Relaxed structures from a DFT study of Rh on Si's site in Si3N4 (P63/m)

They can include metastable forms, forms that only their symmetry keeps from distorting, and reference structures, such as a clean host or a free molecule. Many lattices were held, and may come from another functional.

A supercell with the defect (48 N, 1 Rh and 35 Si atoms, charge +1), relaxed in r2SCAN:
84
Lattice="3.8027 -6.5864 5.8111 -7.6053 0 5.8111 -3.8027 -6.5864 -5.8111" pbc="T T T"
N -2.772 -8.779 -2.178
N -6.241 -6.408 -2.154
N -2.4 -4.581 -2.161
Si -3.995 -3.943 -2.118
N -1.035 -11.146 -0.884
Si -3.584 -9.295 -0.742
N -5.145 -8.549 -0.712
N -9.027 -6.787 -0.729
N -1.46 -6.765 -0.74
Si -6.234 -5.444 -0.713
Si -1.58 -5.031 -0.717
N -4.821 -4.437 -0.69
N -1.377 -1.97 -0.733
Rh -0.37 -10.342 0.727
N -2.679 -8.877 0.726
N -7.6 -8.776 0.73
N 0.024 -8.567 0.722
Si -6.007 -8.106 0.729
Si -8.986 -7.733 0.725
Si -1.456 -7.635 0.727
N -6.206 -6.388 0.737
N -2.42 -4.599 0.736
Si -4.016 -3.919 0.748
N -3.804 -2.206 0.722
Si -2.212 -1.536 0.727
Si -2.484 -12.076 2.195
Si -5.405 -11.668 2.158
N -3.817 -10.995 2.163
Si -3.586 -9.295 2.191
N -5.149 -8.547 2.173
N -9.026 -6.787 2.183
N -1.467 -6.769 2.197
Si -6.229 -5.436 2.181
Si 1.38 -5.415 2.177
Si -9.203 -5.06 2.197
Si -1.595 -5.035 2.193
N -7.609 -4.394 2.181
N -4.826 -4.418 2.189
N 0.001 -4.384 2.181
Si -7.378 -2.683 2.183
Si 0.216 -2.667 2.174
N -1.37 -1.968 2.184
N -1.027 -11.164 2.331
N -6.209 -11.188 3.606
Si -7.789 -10.513 3.572
N -2.771 -8.794 3.629
N -0.012 -8.806 3.6
Si -6.002 -8.101 3.627
Si 1.586 -8.127 3.623
Si -1.389 -7.753 3.634
Si -8.99 -7.742 3.627
N -6.207 -6.382 3.634
N 1.352 -6.409 3.602
N -2.431 -4.599 3.637
Si -4.018 -3.906 3.629
N -6.578 -2.178 3.632
N -3.799 -2.197 3.636
Si -2.203 -1.537 3.644
Si -5.179 -1.155 3.632
N -7.6 -8.787 3.654
Si -5.403 -11.652 5.063
N -3.808 -10.984 5.083
Si -3.577 -9.276 5.085
N -5.15 -8.54 5.075
N -1.417 -6.804 5.08
Si 1.316 -5.486 5.066
Si -6.217 -5.411 5.069
Si -1.615 -5.079 5.082
N -7.595 -4.38 5.091
N -4.821 -4.401 5.071
N -0.022 -4.41 5.086
Si -7.389 -2.661 5.084
N -6.213 -11.167 6.535
N -2.779 -8.774 6.537
Si -5.899 -8.037 6.532
Si -1.38 -7.752 6.536
N 1.378 -6.4 6.534
N -6.165 -6.347 6.528
N -2.44 -4.623 6.528
Si -4.015 -3.905 6.515
N -6.584 -2.168 6.536
N -5.155 -8.545 7.989
N -1.41 -6.8 7.984
N -4.82 -4.41 7.959

A supercell with the defect (120 N, 1 Rh and 89 Si atoms, charge +1), relaxed in r2SCAN:
210
Lattice="0 -13.1728 0 -11.408 -6.5864 0 0 0 -14.5277" pbc="T T T"
N -10.018 -17.75 -13.802
N -6.588 -15.355 -13.802
N -11.386 -15.143 -13.802
Si -9.704 -14.613 -13.802
Si -5.188 -14.332 -13.802
N -2.43 -12.981 -13.802
N -9.964 -12.92 -13.802
N -6.254 -11.208 -13.802
Si -7.827 -10.483 -13.802
Rh -0.373 -10.334 -13.802
N -2.681 -8.875 -13.802
N -10.389 -8.752 -13.802
N -7.602 -8.77 -13.802
Si -6.01 -8.1 -13.802
Si -8.988 -7.73 -13.802
Si -1.459 -7.63 -13.802
N -6.201 -6.379 -13.802
N -2.43 -4.6 -13.802
Si -4.024 -3.912 -13.802
N -3.81 -2.199 -13.802
Si -2.218 -1.532 -13.802
N -3.831 -10.992 -12.356
N -5.149 -8.542 -12.36
Si -9.204 -18.235 -12.328
N -7.611 -17.565 -12.349
Si -7.383 -15.853 -12.343
N -8.961 -15.122 -12.345
N -5.223 -13.384 -12.349
Si -2.492 -12.07 -12.33
Si -10.025 -11.989 -12.335
Si -5.427 -11.664 -12.349
N -8.628 -10.976 -12.343
Si -3.59 -9.292 -12.333
Si -11.196 -9.245 -12.347
N -9.026 -6.784 -12.347
N -1.467 -6.764 -12.331
Si -6.227 -5.434 -12.348
Si -1.601 -5.027 -12.338
N -4.825 -4.416 -12.348
N -0.003 -4.378 -12.349
N -1.379 -1.967 -12.347
N -1.035 -11.151 -12.195
N -10.007 -17.774 -10.87
N -6.584 -15.355 -10.893
Si -9.817 -14.688 -10.894
Si -5.186 -14.331 -10.892
N -10.011 -12.965 -10.9
N -2.443 -12.994 -10.873
N -6.238 -11.204 -10.893
Si -7.816 -10.488 -10.889
N -10.387 -8.758 -10.894
N -7.596 -8.774 -10.904
N -2.778 -8.784 -10.895
N -0.006 -8.796 -10.929
Si -6.002 -8.101 -10.898
Si -8.984 -7.738 -10.893
Si -1.391 -7.747 -10.888
N -6.193 -6.38 -10.897
N -2.43 -4.599 -10.887
Si -4.022 -3.915 -10.891
N -3.811 -2.203 -10.899
Si -2.219 -1.541 -10.886
Si -0.185 -10.524 -10.833
Si -9.178 -18.245 -9.425
Si -7.394 -15.849 -9.44
N -8.982 -15.143 -9.447
N -5.218 -13.382 -9.443
Si -10.027 -12.017 -9.439
Si -2.43 -12.027 -9.429
Si -5.398 -11.659 -9.441
N -8.626 -10.996 -9.443
N -3.805 -10.982 -9.445
N -1.016 -11.017 -9.41
Si -11.195 -9.262 -9.441
Si -3.593 -9.269 -9.436
N -5.172 -8.556 -9.446
N -9.009 -6.795 -9.439
N -1.411 -6.797 -9.445
Si -6.217 -5.436 -9.439
Si -1.592 -5.067 -9.439
N -7.594 -4.393 -9.439
N -4.818 -4.418 -9.44
N 0 -4.393 -9.446
N -1.374 -1.976 -9.44
N -10.024 -17.79 -7.984
N -11.405 -15.374 -7.997
N -6.589 -15.349 -7.99
Si -9.814 -14.694 -7.989
Si -5.184 -14.332 -7.989
N -9.998 -12.97 -7.992
N -2.399 -12.977 -7.984
N -6.23 -11.206 -7.99
Si -7.814 -10.503 -7.989
Si -0.202 -10.506 -7.974
N -10.388 -8.765 -7.99
N -7.602 -8.787 -7.993
N -2.782 -8.767 -7.99
Si -6.012 -8.11 -7.99
Si -8.983 -7.748 -7.988
Si -1.381 -7.747 -7.989
N -6.192 -6.387 -7.99
N -2.427 -4.623 -7.989
Si -4.011 -3.917 -7.988
N -3.804 -2.201 -7.992
Si -2.212 -1.527 -7.987
Si -9.186 -18.247 -6.538
Si -7.394 -15.851 -6.538
N -8.979 -15.146 -6.538
N -5.212 -13.382 -6.538
Si -10.025 -12.02 -6.538
Si -2.423 -12.024 -6.538
Si -5.394 -11.658 -6.538
N -11.406 -10.982 -6.538
N -8.623 -11.002 -6.538
N -3.801 -10.981 -6.538
N -1.018 -11.006 -6.538
Si -11.197 -9.265 -6.538
Si -3.592 -9.266 -6.538
N -5.175 -8.561 -6.538
N -9.009 -6.798 -6.538
N -1.405 -6.798 -6.538
Si -6.218 -5.437 -6.538
Si -1.589 -5.072 -6.538
N -7.598 -4.396 -6.538
N -4.818 -4.416 -6.538
N -1.374 -1.977 -6.538
N -10.024 -17.79 -5.092
N -11.405 -15.374 -5.079
N -6.589 -15.349 -5.086
Si -9.814 -14.694 -5.087
Si -5.184 -14.332 -5.087
N -9.998 -12.97 -5.085
N -2.4 -12.977 -5.092
N -6.23 -11.206 -5.086
Si -7.814 -10.503 -5.087
Si -0.202 -10.506 -5.102
N -10.388 -8.765 -5.086
N -7.602 -8.787 -5.083
N -2.782 -8.767 -5.086
Si -6.012 -8.11 -5.086
Si -8.983 -7.748 -5.088
Si -1.381 -7.747 -5.087
N -6.192 -6.387 -5.086
N -2.426 -4.623 -5.087
Si -4.011 -3.917 -5.088
N -3.804 -2.201 -5.083
Si -2.212 -1.527 -5.089
Si -9.178 -18.245 -3.651
N -1.016 -11.017 -3.666
Si -7.394 -15.849 -3.636
N -8.982 -15.143 -3.629
N -5.218 -13.382 -3.633
Si -10.027 -12.017 -3.637
Si -2.43 -12.027 -3.647
Si -5.398 -11.659 -3.635
N -8.626 -10.996 -3.633
N -3.805 -10.982 -3.631
Si -11.195 -9.262 -3.636
Si -3.593 -9.269 -3.64
N -5.172 -8.556 -3.63
N -9.009 -6.795 -3.637
N -1.411 -6.797 -3.631
Si -6.217 -5.436 -3.637
Si -1.592 -5.067 -3.637
N -7.594 -4.393 -3.638
N -4.818 -4.418 -3.636
N 0 -4.393 -3.631
N -1.374 -1.976 -3.636
N -10.007 -17.774 -2.206
N -6.584 -15.355 -2.183
Si -9.817 -14.688 -2.182
Si -5.186 -14.331 -2.184
N -10.011 -12.964 -2.176
N -2.443 -12.994 -2.203
N -6.238 -11.204 -2.183
Si -7.816 -10.488 -2.187
Si -0.185 -10.524 -2.243
N -10.387 -8.758 -2.182
N -7.596 -8.774 -2.172
N -2.778 -8.784 -2.181
Si -6.002 -8.101 -2.179
Si -8.984 -7.738 -2.183
Si -1.391 -7.747 -2.188
N -6.193 -6.38 -2.179
N -2.43 -4.599 -2.189
Si -4.022 -3.915 -2.185
N -3.812 -2.203 -2.177
Si -2.219 -1.541 -2.19
N -0.006 -8.795 -2.147
N -1.035 -11.151 -0.881
Si -9.204 -18.235 -0.748
N -7.611 -17.565 -0.727
Si -7.383 -15.853 -0.733
N -8.961 -15.122 -0.732
N -5.223 -13.384 -0.727
Si -2.492 -12.07 -0.746
Si -10.025 -11.989 -0.741
Si -5.427 -11.664 -0.727
N -8.628 -10.976 -0.733
N -3.831 -10.992 -0.72
Si -3.59 -9.292 -0.743
Si -11.196 -9.245 -0.729
N -5.149 -8.542 -0.716
N -9.026 -6.784 -0.729
N -1.468 -6.764 -0.745
Si -6.227 -5.434 -0.728
Si -1.601 -5.027 -0.738
N -4.825 -4.416 -0.728
N -0.003 -4.378 -0.727
N -1.379 -1.967 -0.73

A supercell with the defect (48 N, 1 Rh and 35 Si atoms, charge +1), relaxed in HSE06:
84
Lattice="3.7991 -6.5802 5.8041 -7.5982 0 5.8041 -3.7991 -6.5802 -5.8041" pbc="T T T"
N -2.77 -8.771 -2.176
N -6.232 -6.403 -2.153
N -2.404 -4.58 -2.159
Si -3.995 -3.935 -2.114
N -1.034 -11.123 -0.874
Si -3.581 -9.286 -0.741
N -5.142 -8.544 -0.712
N -9.021 -6.78 -0.728
N -1.455 -6.761 -0.738
Si -6.232 -5.441 -0.713
Si -1.581 -5.028 -0.716
N -4.823 -4.431 -0.691
N -1.376 -1.971 -0.732
Rh -0.367 -10.343 0.725
N -2.68 -8.869 0.724
N -7.595 -8.769 0.728
N 0.017 -8.585 0.722
Si -6.003 -8.102 0.727
Si -8.978 -7.726 0.723
Si -1.455 -7.632 0.726
N -6.202 -6.385 0.735
N -2.423 -4.598 0.735
Si -4.017 -3.915 0.746
N -3.802 -2.205 0.721
Si -2.21 -1.538 0.726
Si -2.482 -12.065 2.192
Si -5.401 -11.656 2.155
N -3.814 -10.985 2.162
Si -3.582 -9.286 2.188
N -5.145 -8.541 2.169
N -9.02 -6.779 2.178
N -1.462 -6.765 2.192
Si -6.228 -5.433 2.177
Si 1.375 -5.415 2.173
Si -9.198 -5.055 2.193
Si -1.596 -5.031 2.189
N -7.606 -4.391 2.175
N -4.827 -4.414 2.185
N -0.001 -4.382 2.178
Si -7.371 -2.683 2.18
Si 0.216 -2.668 2.171
N -1.37 -1.969 2.181
N -1.027 -11.137 2.318
N -6.208 -11.178 3.601
Si -7.786 -10.501 3.565
N -7.595 -8.779 3.646
N -2.769 -8.784 3.624
N -0.012 -8.796 3.599
Si -5.998 -8.096 3.62
Si 1.584 -8.12 3.62
Si -8.982 -7.734 3.621
Si -1.387 -7.744 3.63
N -6.203 -6.379 3.629
N 1.355 -6.403 3.599
N -2.432 -4.596 3.632
Si -4.018 -3.903 3.624
N -6.572 -2.177 3.627
N -3.797 -2.196 3.632
Si -2.203 -1.538 3.638
Si -5.175 -1.153 3.627
Si -5.401 -11.641 5.056
N -3.809 -10.975 5.079
Si -3.574 -9.269 5.078
N -5.148 -8.536 5.068
N -1.415 -6.796 5.074
Si 1.314 -5.481 5.059
Si -6.215 -5.411 5.064
Si -1.614 -5.073 5.075
N -7.59 -4.378 5.084
N -4.82 -4.4 5.065
N -0.022 -4.406 5.078
Si -7.382 -2.662 5.077
N -6.222 -11.16 6.526
N -2.778 -8.765 6.528
Si -5.898 -8.037 6.523
Si -1.378 -7.744 6.528
N 1.381 -6.395 6.526
N -6.168 -6.349 6.52
N -2.44 -4.618 6.52
Si -4.015 -3.902 6.506
N -6.578 -2.167 6.528
N -4.819 -4.408 7.948
N -5.153 -8.541 7.979
N -1.408 -6.793 7.974

A supercell with the defect (48 N, 1 Rh and 35 Si atoms, charge +1), relaxed in PBEsol:
84
Lattice="3.8129 -6.6042 5.8211 -7.6259 0 5.8211 -3.8129 -6.6042 -5.8211" pbc="T T T"
N -2.766 -8.806 -2.184
N -6.264 -6.437 -2.159
N -2.414 -4.581 -2.165
Si -4.021 -3.955 -2.127
N -1.044 -11.185 -0.879
Si -3.578 -9.327 -0.745
N -5.146 -8.577 -0.711
N -9.055 -6.791 -0.728
N -1.466 -6.774 -0.743
Si -6.264 -5.468 -0.715
Si -1.591 -5.033 -0.718
N -4.85 -4.452 -0.694
N -1.374 -1.987 -0.733
Rh -0.407 -10.362 0.728
N -2.654 -8.924 0.726
N -7.622 -8.799 0.732
N 0.025 -8.6 0.721
Si -6.019 -8.14 0.729
Si -9.004 -7.744 0.726
Si -1.446 -7.649 0.727
N -6.232 -6.416 0.737
N -2.438 -4.604 0.737
Si -4.044 -3.929 0.747
N -3.816 -2.215 0.723
Si -2.215 -1.555 0.728
Si -2.499 -12.119 2.196
Si -5.426 -11.688 2.162
N -3.829 -11.027 2.166
Si -3.581 -9.327 2.195
N -5.15 -8.575 2.173
N -9.055 -6.791 2.183
N -1.472 -6.779 2.2
Si -6.26 -5.461 2.183
Si 1.375 -5.442 2.182
Si -9.244 -5.057 2.194
Si -1.606 -5.037 2.196
N -7.637 -4.406 2.181
N -4.856 -4.432 2.192
N -0.001 -4.399 2.185
Si -7.386 -2.694 2.187
Si 0.229 -2.68 2.177
N -1.367 -1.985 2.188
N -1.034 -11.206 2.326
N -6.232 -11.205 3.612
Si -7.824 -10.54 3.583
N -2.765 -8.82 3.635
N -0.014 -8.832 3.604
Si 1.593 -8.164 3.63
Si -6.013 -8.135 3.63
Si -9.007 -7.752 3.63
Si -1.384 -7.766 3.64
N -6.233 -6.411 3.639
N 1.348 -6.44 3.609
N -2.448 -4.602 3.643
Si -4.045 -3.914 3.635
N -6.583 -2.185 3.638
N -3.809 -2.202 3.646
Si -5.187 -1.146 3.64
N -7.621 -8.81 3.658
Si -2.203 -1.555 3.651
Si -5.432 -11.667 5.077
N -3.825 -11.015 5.094
Si -3.575 -9.305 5.093
N -5.155 -8.57 5.079
N -1.419 -6.812 5.089
Si 1.31 -5.511 5.076
Si -6.243 -5.438 5.078
Si -1.627 -5.083 5.09
N -7.617 -4.394 5.1
N -4.847 -4.417 5.081
N -0.025 -4.424 5.094
Si -7.397 -2.673 5.092
N -6.26 -11.169 6.546
N -2.776 -8.796 6.548
Si -5.911 -8.077 6.542
Si -1.376 -7.764 6.547
N -6.189 -6.379 6.539
N 1.373 -6.433 6.545
N -2.456 -4.626 6.539
Si -4.041 -3.913 6.527
N -6.59 -2.175 6.547
N -5.16 -8.576 8.004
N -1.411 -6.808 7.998
N -4.846 -4.425 7.974
